Calculated properties

| Formula | Space group | Method | Average volume per atom [Å^3/atom] | observed |
|---|---|---|---|---|
| hexagonal As2FeSc6 | No. 189 | DFT-PBEsol | 19.0 | - |
| Ba2Hf3O8 | C2/m | DFT (r2SCAN) | 16.4 | - |
| tetragonal PbTb2Te | No. 141 | DFT (r2SCAN) | 30.5 | - |
| hexagonal SmTlZn | No. 194 | DFT (r2SCAN) | 23.9 | - |
| rhombohedral Ni2PtSi4 | No. 166 | DFT (r2SCAN) | 13.6 | - |
| monoclinic C8F8HgN8S8Sn7 | No. 8 | HSE06+D3 | 19.0 | - |
| orthorhombic CoHf4N2 | No. 63 | DFT (r2SCAN) | 14.4 | - |
| trigonal Be4MoNb | No. 164 | DFT (r2SCAN) | 11.0 | - |
| monoclinic Bi2Se6Te | No. 12 | r2SCAN+D4 | 27.7 | - |
| monoclinic N3W2 | No. 8 | r2SCAN+rVV10 | 10.8 | - |
| rhombohedral Al3Hf2Mn | No. 166 | DFT (r2SCAN) | 16.9 | - |
| monoclinic Li23Nb8O32Tl | No. 8 | hybrid DFT (HSE06) | 9.9 | - |
| orthorhombic Al7Ni5Y | No. 44 | DFT (r2SCAN) | 13.8 | - |
| tetragonal C4NNb5 | No. 87 | DFT (r2SCAN) | 11.2 | - |
| cubic BSc3Tl | No. 221 | DFT (r2SCAN) | 20.4 | volume = 18.47 Å³/atom (diffraction) |
| cubic Gd3InN | No. 221 | DFT (r2SCAN) | 23.2 | volume = 23.00 Å³/atom (diffraction) |